## MgHg4O5 (No. 87)
N12 results
DOS within ~0.2 eV of EF: 0.323 states/eV per atom

## Ni4InGe3 (No. 229)
r2SCAN+rVV10 results
DOS within ~0.2 eV of EF: 0.439 states/eV per atom

## Mg2LiAg (No. 225), at the lattice parameters of Mg2PtAg
r²SCAN results
DOS within ~0.2 eV of EF: 0.305 states/eV per atom
mean Fermi speed: 11.01 10⁵ m/s
polarization-averaged intraband plasma energy: 7.916 eV
⟨ρλ⟩ (orientational average): 9.156 10⁻¹⁶ Ω m²

## ScTiCu4In2 (No. 123)
HSE results
DOS within ~0.2 eV of EF: 0.241 states/eV per atom

## MoAgNi2 (Pmm2)
mTASK results
DOS within ~0.2 eV of EF: 0.965 states/eV per atom
mean Fermi speed: 2.834 10⁵ m/s

## BiSbAs2 (No. 160)
r2SCAN+rVV10 results
DOS within ~0.2 eV of EF: 0.159 states/eV per atom

## CaPtP (No. 194)
r²SCAN results
DOS within ~0.2 eV of EF: 0.456 states/eV per atom
GH: 39.21 GPa
Hill Young's modulus EH: 104.2 GPa
elastic stiffness constant C11: 208.2 GPa
elastic stiffness constant C12: 137.5 GPa
elastic stiffness constant C13: 48.16 GPa

## trinickel silicide (No. 221)
r²SCAN results
DOS within ~0.2 eV of EF: 0.548 states/eV per atom
mean Fermi speed: 1.572 10⁵ m/s
polarization-averaged intraband plasma energy: 1.973 eV
⟨ρλ⟩ (orientational average): 22.72 10⁻¹⁶ Ω m²

## Zr4CN3 (No. 166), under +3% shear between [0001] and [1-100]
r2SCAN+SOC results
DOS within ~0.2 eV of EF: 0.292 states/eV per atom

## CsCl-type YZn, under 0.5 GPa pressure
LDA results
DOS within ~0.2 eV of EF: 1.182 states/eV per atom
mean Fermi speed: 2.723 10⁵ m/s

## NbW3CN3 (P-6m2)
SCAN results
DOS within ~0.2 eV of EF: 0.328 states/eV per atom

## Y4AsP2Se (No. 10), +1.5% (001) biaxial strain, out-of-plane dimension fixed
GGA-PBEsol results
DOS within ~0.2 eV of EF: 0.216 states/eV per atom
energy difference ΔE with respect to the unstrained lattice: 6.402 meV per atom
average in-plane stress (tensile positive): 2.920 GPa

## AuBiTe2 (No. 166), at the lattice parameters of InBiTe2
rev-vdW-DF2 results
DOS within ~0.2 eV of EF: 0.486 states/eV per atom
mean Fermi speed: 6.260 10⁵ m/s

## Ta2Mo2CN3 (Pm)
HSE results
remark: doubtful: the k-mesh, or the interpolation on it, may be too coarse
DOS within ~0.2 eV of EF: 0.193 states/eV per atom

## Ta3Al5 (Cmmm)
WC results
DOS within ~0.2 eV of EF: 0.501 states/eV per atom

## L12 CrNi3, uniaxially strained by -1% along [001]
AM05 results
DOS within ~0.2 eV of EF: 1.117 states/eV per atom
mean Fermi speed: 2.079 10⁵ m/s
spin polarization ratio near the Fermi energy: 82.15 %
largest atomic spin magnetic moment: 2.040 μ_B
energy difference ΔE with respect to the unstrained lattice: 0.696 meV per atom
σ (uniaxial, tension positive): -2.017 GPa

## Ti3MoRu2 (Cmmm)
r²SCAN results
DOS within ~0.2 eV of EF: 0.747 states/eV per atom
polarization-averaged intraband plasma energy: 5.960 eV
⟨ρλ⟩ (orientational average): 7.549 10⁻¹⁶ Ω m²

## TiNbNi (No. 46)
vdW-DF3-opt2 results
DOS within ~0.2 eV of EF: 1.065 states/eV per atom

## MnFe2Si (Fm-3m), -0.8% biaxial strain in the (110) plane
WC results
DOS within ~0.2 eV of EF: 0.985 states/eV per atom
mean Fermi speed: 1.331 10⁵ m/s
spin polarization ratio near the Fermi energy: 98.06 %
largest atomic spin magnetic moment: 2.305 μ_B

## Zr6NiGa2 (No. 189)
WC results
DOS within ~0.2 eV of EF: 1.112 states/eV per atom

## VPdNi2Ge2 (No. 99), under 15 GPa pressure
LDA results
DOS within ~0.2 eV of EF: 0.846 states/eV per atom

## FeNi3Al4 (No. 123), -2.4% biaxial strain parallel to (100)
GGA-PBEsol results
DOS within ~0.2 eV of EF: 0.642 states/eV per atom
energy difference ΔE with respect to the unstrained lattice: 9.619 meV per atom
average in-plane stress (tensile positive): -5.027 GPa

## NiAuSn2 (No. 164)
LDA results
DOS within ~0.2 eV of EF: 0.421 states/eV per atom
mean Fermi speed: 7.749 10⁵ m/s

## TaMo3CN (Imm2)
OFR2 results
DOS within ~0.2 eV of EF: 0.400 states/eV per atom

## TaMoAu2 (Cmmm), on the lattice of TaMoIr2
optB88-vdW results
DOS within ~0.2 eV of EF: 0.909 states/eV per atom
mean Fermi speed: 3.722 10⁵ m/s

## NiCu2Sn2 (P-6m2), on the lattice of PdCu2Sn2
AM05 results
DOS within ~0.2 eV of EF: 0.325 states/eV per atom

## ScRh2Si2 (I4/mmm), on the lattice of ScCu2Si2
r²SCAN results
DOS within ~0.2 eV of EF: 0.371 states/eV per atom
polarization-averaged intraband plasma energy: 4.847 eV
unscreened plasma energy in the basal plane: 4.072 eV
bare c-axis plasma frequency ωp,c: 6.108 eV
⟨ρλ⟩ (orientational average): 13.80 10⁻¹⁶ Ω m²
product of resistivity and electron mean free path in the ab plane: 18.29 10⁻¹⁶ Ω m²

## GeSi5C2 (No. 38), under 4.5 GPa pressure
TPSS results
DOS within ~0.2 eV of EF: 0.142 states/eV per atom

## LaIr2SiAs (No. 107)
r2SCAN+SOC results
DOS within ~0.2 eV of EF: 0.361 states/eV per atom

## Rh4Ni (No. 87)
PBEsol+SOC results
DOS within ~0.2 eV of EF: 1.529 states/eV per atom

## L10 NiFe, uniaxially strained by +1.5% along [100]
r²SCAN results
DOS within ~0.2 eV of EF: 0.650 states/eV per atom
spin polarization ratio near the Fermi energy: -55.98 %
largest atomic spin magnetic moment: 2.977 μ_B
measured: unstrained NiFe (alloy, Fm-3m): ordered moment = 2.6 μB (for Fe, neutron diffuse scattering)

## MgScCu4 (F-43m), +2% uniaxial strain along [111]
LDA results
DOS within ~0.2 eV of EF: 0.526 states/eV per atom
energy difference ΔE with respect to the unstrained lattice: 3.300 meV per atom
σ (uniaxial, tension positive): 3.515 GPa